First-principles data

Formula & Symmetry & System & Functional & Remark & Result & measured \\
\hline
ordered MnS$_{0.5}$Se$_{0.5}$ & P-6m2 & P = 4 GPa & r2SCAN & doubtful: it relaxed to a cell whose proportions differ from the given one's by over 8% & net magnetic moment 2.48 μB per atom & - \\
zirconium germanate & I-4m2 & - & rigid-ion Morse (force field) & doubtful: it relaxed to a cell whose proportions differ from the given one's by over 8%; without LO-TO splitting & highest zone-center phonon frequency 981 cm⁻¹ & ZrGeO4 (I41/a): highest zone-centre phonon 802 cm⁻¹ (powder, Raman spectroscopy) \\
NiSn & Pnma & uniaxially strained by -1.5% along [001] & PBEsol & - & longest distance from Sn to its first shell of neighbours 2.676 Å; mean transverse strain 0.495 % & - \\
Cd$_6$S$_3$Se$_2$Te & Cm & uniaxially strained by -0.8% along [010] & Stillinger-Weber (force field) & - & volume 27.1 Å³ per atom & - \\
zinc oxide & P6$_3$mc & - & HSE06@PBE & - & calculated band gap 2.51 eV & ZnO (hexagonal): band gap 3.2 eV (300 K, direct) \\
ZrRuPBr & Pmm2 & - & PBE & - & formation energy -0.68 eV per atom & - \\
WGeSi & I4mm & biaxially strained by -3% in the (001) plane & PET-MAD-S 1.6 (machine-learned potential) & - & volume 13.5 Å³ per atom & - \\
ZrPtSi & F-43m & biaxially strained by -1.5% in the (001) plane & LDA & - & energy relative to the unstrained cell 6.190 meV/atom; mean in-plane stress, positive in tension -3.555 GPa & - \\
tantalum arsenide & I4$_1$md & - & PBEsol & - & calculated band gap 0.00 eV & - \\
ordered ZrSe$_{0.75}$S$_{1.25}$ & Cm & - & PBE0@PBE & - & calculated band gap 1.94 eV & - \\
manganese distannide & I4/mcm & -2.25% biaxial strain in (100), no Poisson relaxation & LAK & - & net magnetic moment 0.83 μB per atom & - \\
hcp Ir & P63/mmc & -3% biaxial strain in the (0001) plane, other dimensions held & PBEsol & - & density of states within about 0.2 eV of the Fermi level 1.051 states/eV per atom; mean Fermi velocity 6.142 10⁵ m/s; energy relative to the unstrained cell 77.88 meV/atom; mean in-plane stress, positive in tension -32.00 GPa & - \\
Ta4Co7Ge6 & Im-3m & - & PBE+rVV10L & doubtful: it includes the strain energy of another functional's geometry & formation energy -0.32 eV per atom & - \\
Ba$_2$SnTiO$_6$ & Amm2 & - & r2SCAN & doubtful & hole mass (harmonic mean over directions) 1.170 m_e & - \\
B2 iron monoaluminide & - & biaxially strained by -1.2% in the (001) plane & PBEsol & - & net magnetic moment 0.35 μB per atom & - \\
Zn$_3$Cr$_4$O$_6$F$_6$ & I-43m & - & PBE+U & - & lattice constant a 8.211 Å & - \\